intermetallic WPtCu [P4/nmm] by r2SCAN => bulk elastic modulus 242 GPa
palladium silicide Pd5Si2 [C2/c] by r2SCAN => NN Pd–Si separation 2.35 Å
Pd3As2S8 [P-3m1] by r2SCAN+rVV10 shifted to the HSE06 gap => long-wavelength refractive index 2.70, high-frequency dielectric constant ε∞ 7.29, RI at 589 nm 3.05, birefringence Δn at long wavelengths 0.250, birefringence at 589 nm 0.223, absorption threshold for vertical transitions at α = 1 μm⁻¹ 2.24 eV
intermetallic TiRuRhPt [Pmmm] by r2SCAN => electron occupation of the 3d subshell per titanium atom 2.8, Ti 3d-band center vs. EF (occupied states) -2.38 eV, electron occupation of the 4d subshell per ruthenium atom 7.3, Ru 4d-band center vs. EF (occupied states) -2.42 eV, electron occupation of the 4d subshell per rhodium atom 8.2, Rh 4d-band center vs. EF (occupied states) -2.91 eV
barium zinc silicide Ba2ZnSi3 [Fmmm] by r2SCAN => ε2^inter(3 eV) 12, ε2^inter(5 eV) 8.6
manganese iron germanide Mn2FeGe [P4/mmm] by r2SCAN => largest sphere-integrated spin magnetisation 3.41 Bohr magnetons
AgTeSe3 [C2/m] by r2SCAN+rVV10 => NN Se–Se separation 2.36 Å, NN Ag–Se separation 2.64 Å, NN Te–Se separation 2.64 Å
La6N2Se3S [C2/m] by r2SCAN => average volume per atom 24 Å³ per atom
intermetallic KAu4Sn2 [I-4c2] by r2SCAN => average net Bader charge per K atom 0.79 e, average net Bader charge per Au atom -0.53 e, average net Bader charge per Sn atom 0.66 e
C7H5BrN2 [P2_1/c] by r2SCAN+rVV10 => single-crystal elastic constant C11 29.7 GPa, single-crystal elastic constant C12 3.6 GPa, single-crystal elastic constant C13 6.6 GPa, single-crystal elastic constant C22 15.7 GPa, single-crystal elastic constant C23 11.7 GPa, single-crystal elastic constant C33 13.4 GPa
Ba2PdPtZn6 [Fm-3m] by r2SCAN => electron occupation of the 3d subshell per zinc atom 10, Zn 3d-band center vs. EF (occupied states) -7.39 eV
ZrNb3Ga2C2 [P3m1] by r2SCAN => unscreened free-carrier plasma energy ħω_p 3.55 eV, minimum unscreened plasma energy over polarizations 2.84 eV, ħω of the lowest plasmon 18.63 eV, opaque-surface solar absorptance α_sol 47 %, daylight transmission at 10 nm thickness 23 %, spectral width of the indefinite-permittivity range 0.00 eV
Mn2Fe [C2/c] by r2SCAN => log-log slope of magnetic moment versus volume 1.04, bulk modulus B 84.2 GPa
Fe3CrSn2P6O24 [R3] by r2SCAN+U => calculated Eg^dir 0.91 eV, calculated E_gap with SO coupling 0.86 eV
FeCo2 [C2/m] by r2SCAN => intraband plasma frequency 6.89 eV, root-mean-square Fermi velocity 5.52 ×10⁵ m/s, ρλ 7.61 ×10⁻¹⁶ Ω m², minimum plasma frequency 6.75 eV, maximum plasma frequency 6.99 eV, ρλ product along the best axis 6.80 ×10⁻¹⁶ Ω m²
titanium iridium germanide TiIrGe [Ima2] by r2SCAN => calculated Eg 0.0 eV; vs experiment: TiIrGe (Pnma): band gap 0 eV (a metal, no gap)